Simulation summary

r²SCAN run on strontium yttrium niobate in P2₁/c, monoclinic finished: crystallographic density D_x = 5.34 g/cm^3, E_coh per atom = 6.49 eV/atom
r2SCAN+U run on Mn₂(PO₄)₃ in R-3, rhombohedral finished: crystallographic density D_x = 3.24 g/cm^3, energy above the convex hull of competing phases = 82 meV/atom, N(E_F) = 0.43 per eV per atom
r²SCAN run on NaGaSn₂N₄ in I-42m, tetragonal finished: crystallographic density D_x = 5.69 g/cm^3, energy above the convex hull of competing phases = 116 meV/atom, E_coh per atom = 3.81 eV/atom
r2SCAN+rVV10 run on CoC₆H₂O₄N₂·4H₂O in C2/c, monoclinic finished: crystallographic density D_x = 2.01 g/cm^3, energy above the convex hull of competing phases = 139 meV/atom, E_coh per atom = 4.72 eV/atom
r²SCAN run on KBiO2 in C2/c finished: crystallographic density D_x = 6.08 g/cm^3, energy above the convex hull of competing phases = -42 meV/atom, E_coh per atom = 3.70 eV/atom
r2SCAN+rVV10 run on LaMg₂Ni in Cmcm, orthorhombic finished: crystallographic density D_x = 4.63 g/cm^3, energy above the convex hull of competing phases = -1 meV/atom, E_coh per atom = 3.38 eV/atom, N(E_F) = 0.61 per eV per atom
r²SCAN run on Sr2GdRuO6 in P21/c finished: crystallographic density D_x = 6.30 g/cm^3, energy above the convex hull of competing phases = -15 meV/atom, E_coh per atom = 5.77 eV/atom
r²SCAN run on CaZn2 in Imma finished: crystallographic density D_x = 4.59 g/cm^3, energy above the convex hull of competing phases = -35 meV/atom, E_coh per atom = 1.99 eV/atom, N(E_F) = 0.47 per eV per atom
r2SCAN+rVV10 run on Nb₃Tc₂ in P4/mmm, tetragonal finished: crystallographic density D_x = 9.67 g/cm^3, energy above the convex hull of competing phases = 16 meV/atom, E_coh per atom = 7.07 eV/atom, N(E_F) = 0.47 per eV per atom
r2SCAN+rVV10 run on lithium niobite in P6₃/mmc, hexagonal finished: crystallographic density D_x = 5.80 g/cm^3, energy above the convex hull of competing phases = -124 meV/atom, E_coh per atom = 6.18 eV/atom
r2SCAN+U run on Mg₄VO₅ in I4/m, tetragonal finished: crystallographic density D_x = 3.99 g/cm^3, energy above the convex hull of competing phases = 12 meV/atom
r2SCAN+rVV10 run on diamond cubic silicon in Fd-3m, cubic, non-spin-polarized finished: crystallographic density D_x = 2.32 g/cm^3, E_coh per atom = 4.82 eV/atom; vs measured: Si (Fd-3m): cohesive energy = 4.68 eV per atom (with the zero-point energy taken out); Si (diamond type, Fd-3m): density = 2.33 g/cm³
PBEsol run on G-phase Zr₆Co₇Al₁₆ finished: crystallographic density D_x = 5.44 g/cm^3, energy above the convex hull of competing phases = -5 meV/atom, N(E_F) = 0.94 per eV per atom
r²SCAN run on Ti3Se in Cmcm finished: crystallographic density D_x = 5.67 g/cm^3, energy above the convex hull of competing phases = 3 meV/atom, E_coh per atom = 4.85 eV/atom, N(E_F) = 0.66 per eV per atom
r²SCAN run on Ca₃Pd₄P₄ in Pmmm, orthorhombic finished: crystallographic density D_x = 5.54 g/cm^3, energy above the convex hull of competing phases = -4 meV/atom, E_coh per atom = 4.35 eV/atom, N(E_F) = 0.29 per eV per atom
r²SCAN run on YMnNi4 in F-43m finished: crystallographic density D_x = 7.68 g/cm^3, energy above the convex hull of competing phases = 15 meV/atom, E_coh per atom = 4.63 eV/atom, N(E_F) = 0.82 per eV per atom
r²SCAN run on Li₂Sr₃Sc₂O₅S₂ in I4/mmm, tetragonal finished: crystallographic density D_x = 3.86 g/cm^3, energy above the convex hull of competing phases = 58 meV/atom, E_coh per atom = 5.55 eV/atom
r²SCAN run on Ti₃ZnO in Cmcm, orthorhombic finished: crystallographic density D_x = 5.58 g/cm^3, energy above the convex hull of competing phases = 0 meV/atom, E_coh per atom = 4.98 eV/atom, N(E_F) = 0.62 per eV per atom
r²SCAN run on half-Heusler LiAlSi finished: crystallographic density D_x = 1.99 g/cm^3, energy above the convex hull of competing phases = -102 meV/atom, E_coh per atom = 3.53 eV/atom
r²SCAN run on TiTaMo in C2/m, monoclinic finished: crystallographic density D_x = 10.76 g/cm^3, energy above the convex hull of competing phases = 7 meV/atom, E_coh per atom = 6.22 eV/atom, N(E_F) = 0.91 per eV per atom
r²SCAN run on Pt₃Si in Pnma, orthorhombic finished: crystallographic density D_x = 17.17 g/cm^3, energy above the convex hull of competing phases = 72 meV/atom, E_coh per atom = 5.96 eV/atom, N(E_F) = 0.23 per eV per atom; vs measured: density = 17.19 g/cm³ (β, CFe3 type)
r²SCAN run on wurtzite-stannite Cu₂MgSiS₄ finished: crystallographic density D_x = 3.44 g/cm^3, energy above the convex hull of competing phases = 1 meV/atom, E_coh per atom = 4.09 eV/atom; vs measured: density = 3.392 g/cm³ (orthorhombic, from X-ray cell)
r2SCAN+rVV10 run on magnesium boron nitride in P6₃/mmc, hexagonal finished: crystallographic density D_x = 2.42 g/cm^3, energy above the convex hull of competing phases = 23 meV/atom, E_coh per atom = 4.80 eV/atom; vs measured: density = 2.39 g/cm³ (hexagonal, Mg3BN3(I), low-pressure phase)
r²SCAN run on Dy₆InS₄ in C2/m, monoclinic finished: crystallographic density D_x = 7.70 g/cm^3, energy above the convex hull of competing phases = 102 meV/atom, N(E_F) = 0.35 per eV per atom
rev-vdW-DF2 run on ZrSe5 in Cmcm finished: crystallographic density D_x = 5.13 g/cm^3, energy above the convex hull of competing phases = 20 meV/atom, N(E_F) = 0.01 per eV per atom
r²SCAN run on SrDy₂O₄ in Pnma, orthorhombic finished: crystallographic density D_x = 7.75 g/cm^3, energy above the convex hull of competing phases = -10 meV/atom
r²SCAN run on GdNi₇O₁₂ in Im-3, cubic finished: crystallographic density D_x = 6.87 g/cm^3, E_coh per atom = 4.92 eV/atom, N(E_F) = 0.15 per eV per atom
r²SCAN run on Zn₂Si₂AsP₃ in C2, monoclinic finished: crystallographic density D_x = 3.78 g/cm^3, energy above the convex hull of competing phases = 4 meV/atom, E_coh per atom = 3.53 eV/atom
r2SCAN+rVV10 run on hafnium carbodiimide in Pbcn, orthorhombic finished: crystallographic density D_x = 4.08 g/cm^3, energy above the convex hull of competing phases = 47 meV/atom, E_coh per atom = 6.54 eV/atom
r²SCAN run on calcium selenate in Pnma, orthorhombic finished: crystallographic density D_x = 3.28 g/cm^3, energy above the convex hull of competing phases = 29 meV/atom, E_coh per atom = 4.45 eV/atom; vs measured: CaSeO4 (tetragonal, I41/a): density = 3.93 g/cm³
r²SCAN run on Pt₂ThO₆ in P-31m, trigonal, non-spin-polarized finished: crystallographic density D_x = 10.05 g/cm^3, E_coh per atom = 5.58 eV/atom
r²SCAN run on Ni₄CuGa₃ in P4/mmm, tetragonal finished: crystallographic density D_x = 9.05 g/cm^3, energy above the convex hull of competing phases = 28 meV/atom, E_coh per atom = 4.18 eV/atom, N(E_F) = 0.57 per eV per atom